DFT results

Crystal; Space group; Case; Functional; Remark; vL (polycrystal) [km/s]; Polycrystalline transverse sound velocity [km/s]; Debye temperature ΘD from the average sound velocity [K]; experiment
rock-salt LaP; Fm-3m; -; MACE-MPA-0 (machine-learned potential); -; 5.090; 3.051; 331.8; -
PbZrO3; Pm-3m; at 5 GPa; PET-MAD-S 1.6 (machine-learned potential); -; 6.146; 3.312; 457.0; -
SnO; Fm3̄m; -; PET-OMat-S (machine-learned potential); -; 4.649; 2.225; 291.0; SnO (P4/nmm): Debye temperature = 335 K (polycrystal, from elastic constants, ultrasonic pulse-echo speeds of sound)
B2 AlRh; -; -; MACE-MPA-0 (machine-learned potential); -; 6.547; 3.606; 502.4; -
fcc W; -; -; EAM (force field); doubtful: the cell is unstable against strain in DFT; 3.858; 1.996; 256.2; W (Im-3m): longitudinal speed of sound = 5320 m/s (293 K), transverse speed of sound = 2.89 km/s (ultrasonic), Debye temperature = 310 K (approximate value)
rock-salt NbN; -; -; PET-MAD-S 1.6 (machine-learned potential); -; 6.527; 3.008; 456.6; "Debye temperature = 363 K (calorimetric, heat capacity); NbN (hexagonal epsilon-NbN, P63/mmc): longitudinal speed of sound = 8.77 km/s (ceramic, 300 K, ultrasonic interferometry), transverse speed of sound = 4.91 km/s (ceramic, 300 K, ultrasonic interferometry)"
In₃Al₂As₅; Imm2; -; PBEsol; -; 4.568; 2.509; 281.7; -
SnS; Fm3̄m; same cell size and shape as PbS; r²SCAN; -; 4.111; 2.469; 272.2; "unstrained SnS (Pnma): longitudinal speed of sound = 3715 m/s (ultrasonic pulse echo), transverse speed of sound = 1701 m/s (ultrasonic pulse echo); unstrained SnS (phase not stated): Debye temperature = 270 K (80 K)"
cubic double perovskite Ba₂AgO₆I; -; -; PBEsol; doubtful; 4.692; 2.247; 305.6; -
fluorite-type PtAl2; Fm-3m; -; PET-OMat-S (machine-learned potential); -; 4.506; 1.600; 208.0; -
K2BiNbO6; Fm-3m; -; PBEsol; -; 6.897; 4.088; 565.6; -
B2 ScRh; -; -; PET-OMat-S (machine-learned potential); -; 5.546; 3.022; 391.1; Debye temperature = 409 K (CsCl type, calorimetric, extrapolated to 0 K)
cubic SnTe; -; -; PBEsol; -; 3.670; 2.171; 227.6; longitudinal speed of sound = 3005 m/s, transverse speed of sound = 1750 m/s (ultrasonic pulse echo), Debye temperature = 150 K (rock salt, 300 K)
KIrIn; F-43m; -; SevenNet-0 (machine-learned potential); -; 3.129; 1.730; 192.6; -
inverse perovskite Ba₃PbO; -; -; r²SCAN; -; 3.431; 2.061; 211.5; -
L12 Pt₃Cd; -; -; PET-MAD-S 1.6 (machine-learned potential); -; 3.722; 1.693; 225.0; -
MgTiAgTl; F4̄3m; -; PET-OMat-S (machine-learned potential); -; 3.557; 1.711; 212.2; -
cubic perovskite CsCdF₃; Pm3̄m; -; SevenNet-0 (machine-learned potential); -; 4.014; 2.105; 262.4; longitudinal speed of sound = 4.226 km/s (perovskite (cubic), 298 K, Hill average from single-crystal constants, ultrasonic pulse), Debye temperature = 284.2 K (perovskite (cubic), 298 K, from elastic constants, from room-temperature elastic constants, Hill average)
Ga₄SbAs₃; P4̄3m; same cell size and shape as In₄SbAs₃; PBE; doubtful; 3.333; 2.324; 237.8; -
rock-salt CdTe; -; -; PET-OMAD-S (machine-learned potential); -; 3.221; 1.670; 185.7; "CdTe (F-43m): longitudinal speed of sound = 3.08 km/s, Debye temperature = 158 K (from elastic constants, from measured elastic constants); CdTe (zincblende, F-43m): transverse speed of sound = 1.7 km/s (300 K)"
HgS; F4̄3m; same cell size and shape as HgSe; Stillinger-Weber (force field); -; 3.360; 1.845; 201.3; "unstrained HgS (cinnabar, P3121): longitudinal speed of sound = 2.4 km/s, transverse speed of sound = 1.27 km/s; unstrained HgS (phase not stated): Debye temperature = 152 K (calorimetric, extrapolated to 0 K)"
cubic VN; -; same cell size and shape as TiN; PET-OMat-S (machine-learned potential); -; 8.347; 5.061; 782.8; unstrained VN (B1, Fm-3m): Debye temperature = 420 K (calorimetric, computed per mole of metal atoms only, low-temperature specific heat)
beta-AuMn; -; -; PET-OMat-S (machine-learned potential); not the ground state; 3.346; 1.480; 195.1; -
rock-salt MgS; Fm3̄m; -; PET-OMat-S (machine-learned potential); -; 7.296; 4.422; 556.7; -